Calculated properties

Formula; Symmetry; Case; observed; Theory; Remark; Ionization potential (IP) [eV]
(11-20) Ag2 Br1 Cl2 Li1 surface; No. 156; 5.8 Å thick; -; DFT-PBEsol; -; 6.4
(11-20) zinc silicon nitride surface; No. 160; 4.6 Å thick; -; HSE06@PBE; -; 6.5
SiP; -; sheet; -; PBE+D3(BJ); -; 5.8
MnWO4; P2/c; (001) surface, 10.0 Å film; -; DFT-PBEsol; -; 5.3
(100) Al5 As1 P4 surface; No. 82; 17.4 Å thick; -; DFT-PBEsol; -; 5.2
GaAl3PAs3; Cm; (010) surface, 4.0 Å film; -; SCAN; -; 5.9
(001) rock salt ytterbium monosulfide surface; No. 225; 8.5 Å thick; -; SCAN; 4f levels left out; 5.2
(0001) phenacite-type germanium nitride surface; -; 7.8 Å thick; -; HSE06+D3(BJ); -; 6.8
InGaN2; I-42d; (110) surface, 5.1 Å film; -; PBE0@PBE; -; 6.4
(10-10) wurtzite indium antimonide surface; -; 12.0 Å thick; InSb (F-43m): ionisation energy 4.8 eV (sum of gap and electron affinity); DFT-PBE; -; 4.4
Mg2SnS3; P-3m1; (10-10) surface, 9.8 Å film; -; r²SCAN+D3(BJ); -; 4.3
(10-10) 2H-SiGe surface; -; H-passivated thin film, t = 10.2 Å; -; HSE06@PBE; -; 4.8
(100) Hf1 O4 Zr1 surface; No. 119; 4.0 Å thick; -; DFT-PBE; -; 7.3
(110) zinc blende indium phosphide surface; No. 216; 10.5 Å thick; ionisation energy 5.69 eV (zincblende, (110) face, 300 K, photoemission); DFT-PBE; -; 5.2
monoclinic ZrO2; P21/c; (001) surface, 10.6 Å film; -; DFT-HSE06; doubtful: a label or description may not fit the structure that was computed; 8.2
Mo2 S5 Se3 W2; No. 8; 2D form, 2 layers thick; -; r²SCAN+D3(BJ); doubtful; 5.2
(110) cubic boron arsenide surface; -; 16.9 Å thick; -; DFT-PBE; -; 5.0
(110) cubic zinc sulfide surface; -; 7.6 Å thick; ionisation energy 7.5 eV ((110) face, photoemission); WC; -; 6.1
SnSi3; P3m1; (11-20) surface, 8.0 Å film, hydrogen-capped; -; DFT (LDA); -; 4.9
Ga3P2As; Cm; (010) surface, 17.5 Å film; -; DFT (LDA); -; 5.3
AuInTe2; P3m1; (11-20) surface, 9.3 Å film; -; DFT (LDA); -; 5.1
(110) tetragonal silver indium sulfide surface; -; 8.2 Å thick; -; HSE06@PBE; -; 6.6
SiC; C2/m; (100) surface, 10.0 Å film; SiC (cubic, F-43m): ionisation energy 7 eV (photoemission threshold); DFT-PBEsol; -; 4.2
(11-20) Al1 Bi1 O3 surface; No. 148; 7.6 Å thick; -; PBE+D3(BJ); -; 6.0